Calculated properties

hexagonal Co3Nb3Ge2Si [No. 189] was studied in DFT-PBEsol, where its average volume per atom equals 14 Å^3/atom.

orthorhombic NbBiSe4 [No. 31] was studied in DFT (LDA), where its average volume per atom equals 25 Å^3/atom.

In the lab, MnF2 (P42/mnm) shows a volume of 13.11 Å³/atom (diffraction). Within CHGNet 0.3.0 (machine-learned potential), rutile MnF2 [P42/mnm] (remark: not the ground state) is found to have an average volume per atom of 14 Å^3/atom.

orthorhombic Al4Tb [No. 74] was studied in DFT-PBEsol, where its average volume per atom equals 18 Å^3/atom.

Within DFT-PBE, TaNbO5 [P2/m] is found to have an average volume per atom of 18 Å^3/atom.

Within DFT-PBEsol, hexagonal RhAgO2 [No. 194] is found to have an average volume per atom of 13 Å^3/atom.

monoclinic BaSrTi2O6 (BST50) [No. 8] was studied in MACE-MPA-0 (machine-learned potential), where its average volume per atom equals 13 Å^3/atom.

orthorhombic Al3PAs2 [No. 44] was studied in MACE-MPA-0 (machine-learned potential), where its average volume per atom equals 22 Å^3/atom.

tetragonal NiCo2Fe3 [No. 123] was studied in EAM (force field), where its average volume per atom equals 11 Å^3/atom.

When KO4I (I41/a) is measured, the volume is 17.49 Å³/atom (diffraction). tetragonal scheelite KO4I was studied in DFT-PBE, where its average volume per atom equals 19 Å^3/atom.

Within DFT (r2SCAN), monoclinic YLuO3 [No. 12] is found to have an average volume per atom of 13 Å^3/atom.

Within DFT-PBEsol, cubic Zn4SeS3 [No. 215] is found to have an average volume per atom of 20 Å^3/atom.